Computed values

vdW-DF-cx predicts that Si substituting for Al in Hf2ZrAl (P4/mmm) (1 in 8) has a density of states within about 0.4 eV of the Fermi energy of 0.831 states/eV per atom. rVV10 gives arsenic(III) oxide (C2) an average volume per atom of 17.3 Å3/atom. As measured, As2O3 (P21/c) has a volume of 16.25 Å³/atom (100 K, diffraction). SevenNet-0 (machine-learned potential) gives HfScAs (Pmm2) an average volume per atom of 19.7 Å3/atom. r²SCAN predicts that a neutral Zn-on-Te antisite (site 2 of 6) in Cd3Zn5Te8 (Pmm2) (32-atom cell) has an average outward displacement of the defect's nearest neighbors of -0.126 angstrom and a largest displacement of a host atom of 0.203 angstrom. PET-OMat-S (machine-learned potential) predicts that Ti2Ir3Sn2 (R3m) (remark: without LO-TO splitting) has a top zone-centre optical mode of 247 cm⁻¹. HSE06 gives a (110) slab of Ti5Ru4Ga (P4/mmm) (8.7 Å thin film) a density of states within about 0.2 eV of the Fermi energy of 0.507 states/eV per atom. r2SCAN+D3(BJ) predicts that HfZrSe4 (P2/m) has an arithmetic mean of the Voigt and Reuss shear moduli of 18.10 GPa, a polycrystalline Young's modulus (Hill) of 46.05 GPa and a mixing enthalpy with respect to R-3m ZrSe2 and R-3m HfSe2 of 0.776 meV atom⁻¹. HSE06 gives Pb_{In} (site 2 of 2) in ordered In0.75Ga0.25As (Pmm2) (sublattice concentration 1/12) an energy of substitution of 1.55 eV. PBEsol predicts that a (100) film of Sc2Pt5Zn (about 8 Å thick (on the ordered crystal's own axes)) has a WF of 4.06 eV. rVV10 predicts that a two-dimensional structure of Bi5SbSe2Te7 (Cm) (1 monolayer) has an energy of cleavage of 0.42 J m⁻². r2SCAN+rVV10 predicts that V_{Cr}^0 (site 1 of 2) in Ag2Cr3TaS8 (P2/m) (supercell of 28 atoms) (remark: not the ground state) has a cell spin magnetic moment of 12 Bohr magnetons and a largest local magnetic moment (spin contribution) of 2.838 Bohr magnetons. OFR2 gives Ag2Zn5Al (I4/mmm) a density of states within about 0.4 eV of the Fermi energy of 0.293 states/eV per atom. PBEsol gives a (001) slab of Fe2Pt2Ni5 (C2/m) (18.7 Å thin film) a WF of 5.24 eV. HSE06 gives a (10-10) slab of Ti3Pd3Ge2Si (P-62m) (17.0 Å thin film) a calculated E_gap of 0.00 eV. TM predicts that a (110) slab of RbAg3Te2 (C2/m) (4.3 Å thin film) has a calculated E_gap of 2.01 eV. MACE-MPA-0 (machine-learned potential) gives Ru3Rh (P-6m2) an arithmetic mean of the Voigt and Reuss shear moduli of 193.2 GPa, a polycrystalline Young's modulus (Hill) of 487.3 GPa, a stiffness matrix element C11 of 643.1 GPa, a stiffness matrix element C12 of 208.6 GPa, a stiffness matrix element C13 of 192.0 GPa and a stiffness matrix element C33 of 593.1 GPa.